{"formula": "TmTl₇", "sg": "Fm3̄m", "xc": "r²SCAN, from the optical spectrum", "plasma frequency of the conduction electrons [eV]": 5.70}
{"formula": "KSb2Se4", "sg": "P-1", "case": "(001) surface", "xc": "r²SCAN+rVV10", "specific surface energy [J m-2]": 0.28}
{"formula": "Cu3Au-type Pt₃Sn", "xc": "MS2", "mean atomic volume [Å³/atom]": 16.1, "expt.": "volume = 16.00 Å³/atom (diffraction)"}
{"formula": "Nb₃SiN", "sg": "Cmcm", "case": "temperature: 300, grain: 20, mass of: Si, mass: 92.9", "xc": "Boltzmann equation in r²SCAN, with Si's mass set to 92.9", "average phonon linewidth-to-frequency ratio at room temperature from the r2SCAN Boltzmann transport equation with the mass of one element modified [%]": 0.41, "wave-like tunneling fraction of the lattice thermal conductivity at room temperature from the Boltzmann transport equation in r2SCAN with the mass of one element altered [%]": 0.59, "relative weight of four-phonon processes in the scattering of heat-conducting phonons at room temperature after changing the mass of one atomic species (r2SCAN Boltzmann transport) [%]": 4.7, "Λ_50 at room temperature (phonon BTE, r2SCAN, mass of one element changed) [nm]": 39.0}
{"formula": "chalcopyrite MgSiAs₂", "xc": "r²SCAN, averaged at 300 K, over all directions", "avg. m_h* [mₑ]": 0.41}
{"formula": "LiCu₂Ge", "sg": "Fm3̄m", "xc": "GGA-PBEsol", "mean atomic volume [Å³/atom]": 12.2, "expt.": "volume = 12.78 Å³/atom (diffraction)"}
{"formula": "La₃Te₂S", "sg": "P3̄m1", "xc": "r²SCAN+rVV10, from the optical spectrum", "plasma frequency of the conduction electrons [eV]": 3.75}
{"formula": "orthorhombic BaCu₂S₂", "xc": "HSE", "total magnetic moment per atom [Bohr magnetons per atom]": 0.00}
{"formula": "Bi₃ScMo₂O₁₂", "sg": "C2/c", "xc": "HSE", "lattice contribution to the thermal conductivity at room temperature, maximum over all directions (Boltzmann transport, HSE06) [W m⁻¹ K⁻¹]": 1.83}
{"formula": "Zn3CoFe8O16", "sg": "P-4m2", "xc": "r²SCAN+U", "Λ_50 (r2SCAN+U phonon BTE, 300 K) [nm]": 201.1, "Γ_4ph/Γ_total of heat-carrying phonons at room temperature (r2SCAN+U, BTE) [%]": 4.5}
{"formula": "LiSr3Al", "sg": "Cmcm", "xc": "r²SCAN+rVV10", "total magnetic moment per atom [Bohr magnetons per atom]": 0.00}
{"formula": "Sc2CuS", "sg": "Cmcm", "xc": "HSE", "calculated energy gap [eV]": 0.00}
{"formula": "Ti3GeN", "sg": "Cmcm", "xc": "isotropic Eliashberg theory in r²SCAN", "superconducting critical temperature T_c from the isotropic Eliashberg equations [K]": 0.0}
{"formula": "Cu₂ZnSiSe₂S₂", "sg": "C2", "xc": "HSE06+D3", "mean atomic volume [Å³/atom]": 18.9}
{"formula": "Al₄SbAs₃", "sg": "P4̄3m", "xc": "r²SCAN+rVV10", "crystal density [g cm⁻³]": 3.89, "energy relative to competing phases [meV atom⁻¹]": 30, "atomization energy per atom [eV/atom]": 3.85}
{"formula": "CdZnGe₂P₄", "sg": "I4̄", "case": "(100) surface", "xc": "r²SCAN", "IP [eV]": 5.20}
{"formula": "TlCoF₅", "sg": "C2/c", "case": "temperature: 300", "xc": "Boltzmann equation in the hybrid HSE06", "HSE06-BTE average phonon linewidth normalized by frequency at room temperature [%]": 9.48}
{"formula": "zinc-blende ZnS", "sg": "F-43m", "xc": "r²SCAN's bands fitted to HSE06's (with spin-orbit coupling)", "E_CBM − E_VBM of the bands used (HSE06+SOC) [eV]": 3.41}
{"formula": "ErBO3", "sg": "C2/c", "xc": "r²SCANh", "remark": "4f levels left out", "calculated E_g^dir [eV]": 7.20}
{"formula": "Ba₂Sc₂O₅", "sg": "Pbam", "xc": "Boltzmann equation in r²SCAN", "ratio of coherence conductivity κ_c to total lattice thermal conductivity κ_L at room temperature (BTE with the r2SCAN functional) [%]": 10.80, "κ_L,max/κ_L,min at room temperature (r2SCAN, BTE)": 1.24, "κ_lat along the lowest-conductivity axis (T = 300 K, r²SCAN) [W m⁻¹ K⁻¹]": 3.85, "mean relative phonon linewidth at room temperature (BTE, r2SCAN) [%]": 2.46, "average lattice thermal conductivity at room temperature from the Boltzmann transport equation with r2SCAN [W m⁻¹ K⁻¹]": 4.19}
{"formula": "Sc₂O", "sg": "I4₁/amd", "xc": "r²SCAN, from the optical spectrum", "plasma frequency of the conduction electrons [eV]": 2.60}
{"formula": "HoRh₃Si₇", "sg": "R3̄c", "xc": "r²SCAN+rVV10", "crystal density [g cm⁻³]": 6.80, "energy relative to competing phases [meV atom⁻¹]": -6, "total density of states (TDOS) at E_F [per eV per atom]": 0.12}
{"formula": "Mg₆GeO₈", "sg": "Fm3̄m", "xc": "HSE", "electronic contribution to the dielectric constant": 2.94, "wavenumber of the lowest optical phonon at the Γ point [cm⁻¹]": 207, "highest Γ-point phonon frequency including LO–TO splitting [cm⁻¹]": 728}
{"formula": "BaZn", "sg": "Pnma", "xc": "r²SCAN", "electrical resistivity due to phonon scattering at room temperature in the direction of highest conductivity, calculated with r²SCAN [micro-ohm cm]": 87.13}